First-principles data

With r²SCAN+U, we obtain for FeO2 (Fddd) a theoretical Eg^dir of 1.01 eV.

With r2SCAN meta-GGA, we obtain for Ca4Cu5O10 (C2/m) (remark: the magnetic order is undecided) a max. atomic moment of 0.61 Bohr magnetons, a μ0M of 0.05 T, a modulus of the electron spin polarization P(EF) of 2 % and a ferromagnetic stabilization energy relative to the lowest competing magnetic order of -1 meV per magnetic atom.

With r2SCAN meta-GGA, we obtain for Cd3ZnS4 (P-43m) a r2SCAN electronic dielectric constant of 5.52.

With r²SCAN+rVV10, we obtain for Cs2CaBr4 (P4/mmm) an average volume per atom of 40.8 Å^3/atom.

With r2SCAN meta-GGA, we obtain for SrReF6 (Fm-3m) a net magnetization of 0.00 μB/atom.

Calculations on Sr4CrRuTc2O12 (P4/m) with r²SCAN+U yield a max. atomic moment of 2.27 Bohr magnetons and a μ0M of 0.00 T.

With r²SCAN+D4, we obtain for CuF2 (I41/amd) a theoretical Eg^dir of 1.22 eV.

With r2SCAN meta-GGA, we obtain for Nb2CN (R3m) a net magnetization of 0.00 μB/atom.

Calculations on Rb2MnCl6 (Fm-3m) with r²SCAN+U yield a net magnetization of 0.00 μB/atom.

Calculations on B2O3-I with r²SCAN+rVV10 yield an average volume per atom of 8.9 Å^3/atom. Measurements on it find a volume of 9.05 Å³/atom (diffraction).

Calculations on CoSbO4 (Cmm2) with r²SCAN+U yield an average volume per atom of 10.8 Å^3/atom.

Calculations on CaFe4B4 (P42/n) with r2SCAN meta-GGA yield a mass density of 5.35 g/cm³, an E_hull (compound itself excluded from the hull) of 37 meV atom⁻¹, a crystal binding energy relative to isolated atoms of 5.31 eV per atom and a D(EF) of 0.15 per eV per atom.

Calculations on GeO2 (I41/amd) (spin-restricted) with r²SCAN+U yield an average volume per atom of 10.3 Å^3/atom. In the lab, GeO2 (P42/mnm) shows a volume of 9.23 Å³/atom (diffraction).

With r²SCAN+rVV10, we obtain for Hg2B2O5 (P21/m) a heat of formation of -1.57 eV per atom.

With r2SCAN meta-GGA, we obtain for Zr2NiAs (Pmmn) an average volume per atom of 17.6 Å^3/atom.

Calculations on CsCuFeF6 (P41) with r2SCAN meta-GGA yield an average volume per atom of 15.6 Å^3/atom.